Al3 Co2 Ga3 Ti4 (I4/mmm)
functional: r2SCAN
magnetic moment per atom: 0.11 μ_B/atom

Ge1 O8 Si3 (P2/m)
functional: PBEsol
remark: without LO-TO splitting
top zone-centre optical mode: 944 1/cm

Ag1 Pd1 Sr2 (R3m)
functional: PBEsol
C13: 9.72 GPa
C33: 22.15 GPa
C44: 6.12 GPa
ν_H: 0.336
longitudinal wave velocity of the polycrystalline aggregate: 2.739 km/s
transverse wave speed c_T in a polycrystalline solid: 1.360 km/s

Ga1 In3 S3 Se3 (R3), biaxially strained by -3% in the (0001) plane
functional: LDA
elastic strain energy: 19.85 meV atom⁻¹
mean biaxial stress (tension positive): -4.857 GPa

Ge1 Si6 Sn1 (Pmm2)
functional: r2SCAN
average volume per atom: 22.0 Å^3/atom

TaNb3AsBi3 (Pmm2), +1.2% uniaxial strain along [010]
functional: optPBE-vdW
average volume per atom: 22.2 Å^3/atom

Ti3Ag2Ga (P4/mmm)
functional: HSE06
density of states N(E) averaged over approximately E_F ± 0.2 eV: 0.799 states/eV per atom

C4 Nb2 Ta1 Ti1 (Pmmm)
functional: r2SCAN
λ_ep: 0.726
300 K electron mean free path: 4.402 nm

Na3H2F (P-3m1)
functional: PET-MAD-S 1.6 (machine-learned potential)
lowest q = 0 optical phonon frequency ν_opt (minus sign if imaginary): 109.8 1/cm

Cs1 H2 I1 S1 (Pmma)
functional: mBEEF
formation energy: -0.83 eV atom⁻¹

Ag1 Ga1 Sr2 (Fm3̄m)
functional: revTPSS
average volume per atom: 28.9 Å^3/atom

Pd2 Pt1 Sc1 (P4/mmm), under 5 GPa pressure
functional: HSE06
remark: without LO-TO splitting
top zone-centre optical mode: 222 1/cm

Ga2 Se1 Te1 (R3̄m)
functional: PBEsol
formation energy: -0.29 eV atom⁻¹

CsCl-type CoSi
functional: r2SCAN
magnetic moment per atom: 0.47 μ_B/atom

Mo3 S4 Se1 Te1 (Cm)
functional: GFN1-xTB (tight binding)
remark: doubtful: it relaxed to a cell whose proportions differ from the given one's by over 8%
incompressibility: 63 GPa

S1 Zr2 (P6₃/mmc), uniaxially strained by -0.75% along [0001]
functional: r2SCAN
remark: without LO-TO splitting
top zone-centre optical mode: 322 1/cm

H2 O6 P2 Zr1 (P3̄m1)
functional: HSE06+D3
average volume per atom: 12.9 Å^3/atom
lab value: volume = 12.89 Å³/atom (diffraction)

Cr1 O2 Sn1 (P6₃/mmc), biaxially strained by +1.5% in the (112̄0) plane
functional: LDA
magnetic moment per atom: 0.73 μ_B/atom

Cd2 Hg1 S1 Se2 (P3m1)
functional: Stillinger-Weber (force field)
incompressibility: 55 GPa

wolframite-type MgMoO₄, biaxially strained by -2.4% in the (001) plane
functional: PBEsol
lowest q = 0 optical phonon frequency ν_opt (minus sign if imaginary): 112.0 1/cm
average high-frequency dielectric constant: 5.000
n_avg (long-wavelength limit, mean over directions): 2.236
lab value: unstrained MgMoO4 (C2/m): refractive index = 1.84 (powder, at 589 nm, greatest principal value, grain immersion in white light)

S3 Te2 Zn5 (C2), uniaxially strained by -3% along [010]
functional: LDA
average volume per atom: 21.6 Å^3/atom

KBiIn2I5Cl (P1)
functional: HSE06
remark: without LO-TO splitting
top zone-centre optical mode: 184 1/cm

Co1 O2 Pt1 (R3̄m), biaxially strained by -1.2% in the (0001) plane
functional: PBEsol
remark: without LO-TO splitting
top zone-centre optical mode: 708 1/cm
lab value: unstrained Co1 O2 Pt1 (delafossite, R-3m): highest zone-centre phonon = 728 cm⁻¹ (A1g, highest of Raman-active modes only, Raman scattering)

Au2 Bi2 O2 S1 Se1 (P4mm)
functional: HSE06+D3(BJ)
calculated direct band gap: 1.273 eV
directionally averaged hole effective mass (harmonic mean): 0.363 mₑ